First-principles data

Na2Ba2(O2)3 (I213) was studied in r²SCAN, where its volumetric mass density equals 4.28 g/cm^3, its signed distance to the hull of all other phases (positive above) equals 175 meV per atom and its energy of cohesion equals 3.88 eV/atom.

RuPb2H6 (Fm-3m) was studied in r2SCANh, where its average volume per atom equals 11.7 Å3/atom.

Within r²SCAN, Cs5LiMgPb2 (I-4m2) is found to have an average volume per atom of 62.2 Å3/atom.

Within r²SCAN, Li13Ni2N5 (P-3m1) is found to have a max. atomic moment of 0.68 Bohr magnetons, a μ_0M of 0.00 T and a lowest energy among non-FM spin configurations, referenced to FM of -30 meV per magnetic atom.

Fe2P2O7 (C2/c) was studied in r2SCAN+U, where its average volume per atom equals 17.3 Å3/atom. Experimentally, Fe2P2O7 (P21/c) has a volume of 11.11 Å³/atom (298 K, diffraction).

Ca3Mg (P4/mmm) was studied in r²SCAN, where its average volume per atom equals 37.4 Å3/atom.

Within HSE, CaPbF6 (Fm-3m) is found to have a computed smallest valence-to-conduction band separation at the same k-point of 5.99 eV.

Within r²SCAN, ZnS (I-43d) is found to have an average volume per atom of 19.0 Å3/atom. In experiments on ZnS (P63mc), the volume is 19.81 Å³/atom (diffraction).

ZrVW (Cmcm) was studied in GGA-PBE, where its average volume per atom equals 17.6 Å3/atom.

Within r2SCAN+rVV10, Cs3NbO4 (Imm2) is found to have an average volume per atom of 25.1 Å3/atom.

Within r²SCAN, PN2H (P212121) is found to have a magnetic moment of 0.00 μ_B/atom.

InI (Fm-3m) was studied in r²SCAN, where its volumetric mass density equals 4.73 g/cm^3 and its energy of cohesion equals 2.33 eV/atom. In experiments on InI (Cmcm), the density is 5310 kg/m³ and the cohesive energy is 2.35 eV per atom.

Within HSE, IO3 (P-1) is found to have a computed E_gap of 3.47 eV.

Within r²SCAN, Zr6Cu16Al7 (Fm-3m) is found to have a formation energy of -0.39 eV/atom.

Within PBE+U, Ac2MgVO6 (Pmna) is found to have an average volume per atom of 12.8 Å3/atom.

Within r²SCAN, V2NiB2H (P4/mbm) is found to have an average volume per atom of 8.0 Å3/atom.